DFT results

Formula & Space group & Case & measured & Theory & Remark & Computed smallest direct gap [eV] \\
\hline
ordered BaZr$_{0.5}$Ti$_{0.5}$O$_3$ & P4/mmm, tetragonal & +1.5% uniaxial strain along [110] & - & r²SCANh & - & 3.098 \\
AlBGa$_2$N$_4$ & Pm, monoclinic & -1% biaxial strain in the (001) plane & - & DFT-LDA & - & 2.469 \\
AlBInN$_3$ & P3m1, trigonal & - & - & HSE06@PBE & - & 1.149 \\
wurtzite beryllium oxide & P6$_3$mc, hexagonal & +0.8% uniaxial strain along [0001] & unstrained BeO (P63mc): band gap 10.6 eV & HSE06@PBE & - & 9.460 \\
La2WO6 & R-3 & - & - & HSE & - & 4.342 \\
AsGa$_3$P$_2$ & P3m1, trigonal & on the lattice of Al3P2As & - & GW (G₀W₀@LDA) & - & 1.569 \\
ε-indium monoselenide & - & - & band gap 1.31 eV (4 K, near-band-edge photoluminescence peak) & r²SCAN+D4 & - & 0.837 \\
HfZr2TiO8 & Pm & - & - & HSE & - & 3.978 \\
27R-silicon carbide & R3m, rhombohedral & +3% biaxial strain in the (0001) plane & unstrained SiC (3C, F-43m): smallest direct gap 5.8 eV (X5v-X1c critical point transition, assigned with band calculation, reflectivity) & DFT-LDA & - & 3.095 \\
c-boron arsenide & - & +1% biaxial strain in the (001) plane, other dimensions held & unstrained BAs (zinc blende, F-43m): smallest direct gap 4.12 eV (300 K, spectroscopic ellipsometry) & GGA-PBEsol & - & 3.088 \\
zinc-blende Si$_{0.5}$Ge$_{0.5}$ & - & - & - & GFN1-xTB (tight binding) & - & 1.858 \\
tetragonal bismuth oxybromide & P4/nmm, tetragonal & +2.4% biaxial strain in the (001) plane, other dimensions held & unstrained BiOBr (P4/nmm): smallest direct gap 3.0 eV (293 K, optical absorption) & r²SCAN & - & 2.462 \\
strontium aluminum tantalate (Sr$_2$AlTaO$_6$) & P4/mmm, tetragonal & +3.6% shear strain between [001] and [100] & - & HSE & - & 2.944 \\
ZnO & P42/mnm & +2% uniaxial strain along [001], other dimensions held & unstrained ZnO (wurtzite, P63mc): band gap 3.2 eV & r²SCAN & - & 1.152 \\
greenockite (cadmium sulfide) & - & - & band gap 2.5 eV (wurtzite, bulk) & GGA-PBEsol & - & 0.966 \\
InGaPAs & Pmm2 & +1% biaxial strain in the (100) plane & - & PBE+D3(BJ) & - & 0.174 \\
Sc5AlN6 & P-3m1 & - & - & GGA-PBE & doubtful: the gap is so narrow that the bands may be crossed or inverted & 1.167 \\
ordered Sn$_{0.5}$Ge$_{1.5}$SiN$_4$ & Pm, monoclinic & -0.8% biaxial strain in the (001) plane & - & DFT-LDA & - & 2.423 \\
ordered In$_{0.5}$GaAl$_{0.5}$O$_3$ & R3, rhombohedral & - & - & GW (G₀W₀@PBE) & - & 4.213 \\
rutile magnesium fluoride & P4$_2$/mnm, tetragonal & +1.6% biaxial strain in the (001) plane & unstrained MgF2 (P42/mnm): band gap 12.4 eV (reflectance) & GW (G₀W₀@PBE) & - & 10.99 \\
ordered Sn$_{0.5}$Si$_{0.5}$O$_2$ & I4$_1$/a, tetragonal & - & - & HSE06@PBE & - & 3.503 \\
ordered Ba$_{0.5}$Ca$_{0.5}$HfO$_3$ & P4/mmm, tetragonal & - & - & B3LYP & - & 5.607 \\
NbO$_6$Pb$_2$Sc & Pmm2, orthorhombic & -4.5% biaxial strain in the (010) plane & unstrained NbO6Pb2Sc (alloy, Pm-3m): band gap 3.2 eV (optical absorption edge) & B3LYP & - & 4.004 \\
ordered Cd$_{0.5}$Zn$_{0.5}$S$_{0.5}$Se$_{0.5}$ & Pmc2$_1$, orthorhombic & - & Cd0.5Zn0.5S0.5Se0.5 (wurtzite, P63mc): band gap 2.45 eV (film, 300 K, optical transmission) & GGA-PBEsol & - & 0.951 \\